SiC: 4H-SiC with 2 Al and 3 C added, and 2 Si removed, in charge state −1, structure b40487 by PBEsol => E − E$_{start}$ -8.06 eV
LiCaHfPd (space group P4/nmm, No. 129) by PBEsol => mean atomic volume 22.1 A^3/atom
Ge(NMe2)Cl3 at 400 °C by B3LYP-D3(BJ) => ΔE of reaction on oxide -0.24 eV
LiRuGe (space group Cmcm), (010) surface by RPBE => RPBE adsorption energy of H 0.18 eV
(211) CsCl-type LuRh surface by r2SCAN+rVV10 => workfunction 3.37 eV
nickel (Ni), spin-paired calculation by r²SCAN => mean atomic volume 10.4 A^3/atom; vs experiment: Ni (Fm-3m): volume = 10.94 Å³/atom (diffraction)
PbGeS$_2$ (space group Pmc2$_1$, No. 26) by rev-vdW-DF2 => ρ 5.96 g/cm3
TiN: the TiN(001) surface with 1 O and 2 H added, and 1 Ti removed, structure be2792 by PBEsol => E − E$_{start}$ -0.77 eV
NbCo$_2$B (space group Cmcm, No. 63) by r²SCAN => compression modulus 234 GPa
Na$_2$CaP$_4$O$_{12}$ (space group P4/nbm, No. 125) by r²SCAN => heat of formation -2.57 eV per atom
beryllium-doped GaAs with a dopant concentration of 10^19.4 cm⁻³, annealed at 400 °C after growth at 750 °C, an anion share of 0.5 and a hydrogen partial pressure of 10^−1 bar by r2SCAN (remark: in holes, at the solubility limit) => log10 doping limit (cm⁻³) 20.54
LiAl$_3$O(BO$_4$)(BO$_3$) (space group P2$_1$/m, No. 11) by r2SCAN, under hydrostatic pressure => bulk modulus B under hydrostatic conditions 159 GPa